DFT results

NbO<sub>4</sub>W in Cmmm, #65 | r2SCAN | density: 8.275 g/cm^3 | mean distance to the closest neighbouring atom: 1.989 Å | lattice parameter a: 6.996 Å | lattice parameter b: 7.054 Å | c lattice constant: 2.771 Å | average distance from the Nb site to its 6 nearest neighbors: 2.065 Å
Ti2BC in Amm2 | HSE06 | density of electronic states g(E) within roughly 0.2 eV on either side of the Fermi level: 0.270 states/eV per atom | mean Fermi velocity ⟨v<sub>F</sub>⟩: 5.552 10⁵ m/s | G<sub>VRH</sub>: 231.9 GPa | Hill Young's modulus E<sub>H</sub>: 535.8 GPa | Poisson's ratio (Hill): 0.155 | polycrystalline longitudinal sound velocity: 10.57 km/s
Mg2ScSn in P4/mmm | WC+SOC | density of electronic states g(E) within roughly 0.2 eV on either side of the Fermi level: 0.383 states/eV per atom | mean Fermi velocity ⟨v<sub>F</sub>⟩: 6.247 10⁵ m/s
LaAlPAs in Cm | MVS | average electron effective mass: 0.41 m_e
Lu2HfN3 in P-3m1 | r2SCAN | density: 12.56 g/cm^3 | mean distance to the closest neighbouring atom: 2.301 Å | lattice parameter a: 3.282 Å | c lattice constant: 8.089 Å | average distance from the Lu site to its 6 nearest neighbors: 2.354 Å
BNi<sub>2</sub> in I4/mcm, #140 | PBEsol | V/N: 8.5 Å^3/atom; vs observed: volume = 8.82 Å³/atom (diffraction)
CrSi<sub>2</sub> in Fddd, #70, biaxial ε<sub>∥</sub> = +3%, (001) plane | PBEsol | lowest zone-center optical phonon frequency (negative if imaginary): 167.1 cm⁻¹
Hg<sub>4</sub>S<sub>3</sub>Se<sub>3</sub>Zn<sub>2</sub> in P1, #1 | HSE06 | computed direct band gap: 0.870 eV | directional harmonic mean hole mass ⟨1/m<sub>h</sub>*⟩⁻¹: 0.198 m_e
Cu<sub>2</sub>STe<sub>3</sub>Tl<sub>2</sub> in C2, #5 | r2SCAN | density of electronic states g(E) within roughly 0.2 eV on either side of the Fermi level: 0.090 states/eV per atom
HfLiTi in P4/nmm, #129 | HSE06 | stiffness matrix element C33: 40.03 GPa | stiffness matrix element C44: 24.60 GPa | Poisson's ratio (Hill): 0.226 | polycrystalline longitudinal sound velocity: 3.624 km/s | v<sub>t</sub> (polycrystal): 2.156 km/s | Debye temperature Θ<sub>D</sub> from the average sound velocity: 260.0 K
quaternary Heusler CoMnNiSn, biaxial ε<sub>∥</sub> = -0.5%, (001) plane | PBEsol | net magnetization: 1.19 Bohr magnetons per atom; vs observed: unstrained CoMnNiSn (F-43m): saturation moment per atom = 1.2 μB (5 K, magnetisation isotherm to 50 kOe)
Al<sub>2</sub>InN<sub>3</sub> in P3m1, #156 | DSH | computed direct band gap: 2.674 eV
W5Mo4 in I4/mmm, -3% biaxial strain in the (100) plane | r2SCAN | c lattice constant: 3.067 Å | density: 15.82 g/cm^3 | mean distance to the closest neighbouring atom: 2.701 Å | shortest Mo–neighbor distance in the first coordination shell: 2.700 Å | distance from Mo to its farthest first-shell neighbor: 2.708 Å | (100) out-of-plane strain: 2.288 %
La4Si3GeO14 in Pm, on the lattice of Y4Si3GeO14 | HSE06 | computed E<sub>g</sub>: 6.40 eV
CGe<sub>9</sub> in R3m, #160, uniaxial [0001] strain of -0.8% | r²SCAN+rVV10 | density of electronic states g(E) within roughly 0.2 eV on either side of the Fermi level: 0.064 states/eV per atom | strain energy: 0.728 meV/atom | longitudinal stress in uniaxial tension (+) or compression (−): -1.438 GPa
La<sub>4</sub>P<sub>3</sub>Pt<sub>4</sub>Sb in Imm2, #44 | HSEsol+SOC | computed E<sub>g</sub>: 0.00 eV